Calculated properties

PET-MAD-S 1.6+D3(BJ) (machine-learned potential) gives BaPBiO$_{6}$ in P312, trigonal (remark: without LO-TO splitting) a highest zone-center phonon of 718 cm⁻¹.
HSE03 predicts that SrIr$_{2}$Si$_{2}$ in I4/mmm, tetragonal (remark: without LO-TO splitting) has a highest zone-center phonon of 403 cm⁻¹.
PET-OMAD-S (machine-learned potential) gives Ag$_{3}$Tl$_{2}$BiO$_{6}$ in C2/m, monoclinic (biaxial ε$_{∥}$ = +1.6%, (100) plane) (remark: without LO-TO splitting) a highest zone-center phonon of 522 cm⁻¹.
DFT (PBEsol) gives CdBeSSe in Pmn2$_{1}$, orthorhombic (remark: without LO-TO splitting) a highest zone-center phonon of 571 cm⁻¹.
DFT (r2SCAN) gives ordered Hg$_{0.5}$Cd$_{0.5}$Te in Pmc2$_{1}$, orthorhombic (remark: without LO-TO splitting) a highest zone-center phonon of 147 cm⁻¹.
DFT (r2SCAN) gives Lu$_{2}$BiSbO$_{6}$ in R3, rhombohedral (biaxial ε$_{∥}$ = +0.5%, (0001) plane) (remark: doubtful; without LO-TO splitting) a highest zone-center phonon of 702 cm⁻¹.
DFT (PBEsol) predicts that CSi$_{11}$ in P$\bar{4}$m2, tetragonal (remark: without LO-TO splitting) has a highest zone-center phonon of 548 cm⁻¹.
MACE-MPA-0+D3(BJ) (machine-learned potential) gives CsKSe in F$\bar{4}$3m, cubic (remark: without LO-TO splitting) a highest zone-center phonon of 92 cm⁻¹.
PBEsol+U+D3(BJ)-ATM predicts that zinc blende ZnS (+2% [001] uniaxial strain, lateral dimensions fixed) (remark: without LO-TO splitting) has a highest zone-center phonon of 287 cm⁻¹. Measurements on unstrained ZnS (F-43m) find a highest zone-centre phonon of 277 cm⁻¹ (Raman scattering at room temperature).
SevenNet-0+D3(BJ) (machine-learned potential) predicts that CsH$_{2}$I in Pmmn, orthorhombic (remark: doubtful: it relaxed to a cell whose proportions differ from the given one's by over 8%; without LO-TO splitting) has a highest zone-center phonon of 4157 cm⁻¹.
DFT (PBEsol) gives VFe$_{3}$Se$_{4}$ in P$\bar{4}$3m, cubic (remark: without LO-TO splitting) a highest zone-center phonon of 312 cm⁻¹.
SevenNet-0 (machine-learned potential) predicts that CuAl2-type FeGe$_{2}$ (remark: without LO-TO splitting) has a highest zone-center phonon of 174 cm⁻¹.
PET-OMat-S+D3(BJ) (machine-learned potential) gives CsBrF$_{6}$ in R$\bar{3}$m, rhombohedral (biaxial ε$_{∥}$ = +1.5%, (11$\bar{2}$0) plane) (remark: without LO-TO splitting) a highest zone-center phonon of 535 cm⁻¹. In experiments on unstrained CsBrF6 (R-3), the highest zone-centre phonon is 562 cm⁻¹ (powder, Raman).
HISS gives NbRuRhGa in F$\bar{4}$3m, cubic (remark: without LO-TO splitting) a highest zone-center phonon of 198 cm⁻¹.
DFT (PBEsol) gives ordered Ba$_{2}$Zn$_{0.5}$Cd$_{0.5}$ in Cmmm, orthorhombic (biaxial ε$_{∥}$ = -3%, (001) plane) (remark: without LO-TO splitting) a highest zone-center phonon of 110 cm⁻¹.
DFT (r2SCAN) predicts that Ti6Ga2C in P4/mmm (remark: without LO-TO splitting) has a highest zone-center phonon of 704 cm⁻¹.
DFT (PBEsol) predicts that ordered Sc$_{0.5}$In$_{0.5}$N in R$\bar{3}$m, rhombohedral (remark: without LO-TO splitting) has a highest zone-center phonon of 582 cm⁻¹.
MACE-MPA-0+D3(BJ) (machine-learned potential) gives Ca2Al2Se5 in P-3m1 (remark: without LO-TO splitting) a highest zone-center phonon of 446 cm⁻¹.
PET-OMAD-S (machine-learned potential) predicts that ordered MgIn$_{1.5}$Ga$_{0.5}$O$_{4}$ in R$\bar{3}$m, rhombohedral (remark: without LO-TO splitting) has a highest zone-center phonon of 604 cm⁻¹.
DFT (r2SCAN) predicts that Li$_{4}$CuNBrCl in Imm2, orthorhombic (biaxial ε$_{∥}$ = +1%, (010) plane) (remark: without LO-TO splitting) has a highest zone-center phonon of 723 cm⁻¹.
DFT (PBEsol) predicts that CaLiP in P6$_{3}$/mmc, hexagonal (remark: without LO-TO splitting) has a highest zone-center phonon of 469 cm⁻¹.
DFT (r2SCAN) predicts that FeCo$_{4}$ in I4/m, tetragonal (remark: without LO-TO splitting) has a highest zone-center phonon of 281 cm⁻¹.
DFT (r2SCAN) predicts that AlNbO$_{4}$ in P2/c, monoclinic (remark: without LO-TO splitting) has a highest zone-center phonon of 849 cm⁻¹.
DFT (PBEsol) gives CuGaSSe in I2$_{1}$2$_{1}$2$_{1}$, orthorhombic (remark: without LO-TO splitting) a highest zone-center phonon of 328 cm⁻¹.
hybrid DFT (HSE06) predicts that Y$_{3}$Ru$_{2}$Au in P4/mmm, tetragonal (-1.5% axial strain in the [100] direction) (remark: without LO-TO splitting) has a highest zone-center phonon of 220 cm⁻¹.
DFT (PBEsol) predicts that Y$_{2}$CoRu$_{3}$P$_{4}$ in C222, orthorhombic (biaxial ε$_{∥}$ = +2%, (001) plane) (remark: without LO-TO splitting) has a highest zone-center phonon of 408 cm⁻¹.
hybrid DFT (HSE06) gives ordered Hf$_{0.5}$Zr$_{1.5}$Hg in P4mm, tetragonal (in the HfZr$_{3}$Pt$_{2}$ lattice) (remark: without LO-TO splitting) a highest zone-center phonon of 249 cm⁻¹.
DFT (r2SCAN) gives Hf$_{2}$PdAl$_{3}$ in R$\bar{3}$m, rhombohedral (remark: without LO-TO splitting) a highest zone-center phonon of 476 cm⁻¹.
r2SCAN+D3(BJ) gives PtPdSe4 in C2/m (-1.5% biaxial strain in the (100) plane) (remark: without LO-TO splitting) a highest zone-center phonon of 240 cm⁻¹.
HSE12s predicts that AuRhO$_{2}$ in P6$_{3}$/mmc, hexagonal (remark: without LO-TO splitting) has a highest zone-center phonon of 715 cm⁻¹.
DFT (r2SCAN) predicts that GdYIr$_{3}$Ga in R3m, rhombohedral (P = 8 GPa) (remark: without LO-TO splitting) has a highest zone-center phonon of 295 cm⁻¹.
DFT (r2SCAN) gives Mg$_{5}$NiO$_{6}$ in C2/m, monoclinic (remark: without LO-TO splitting) a highest zone-center phonon of 577 cm⁻¹.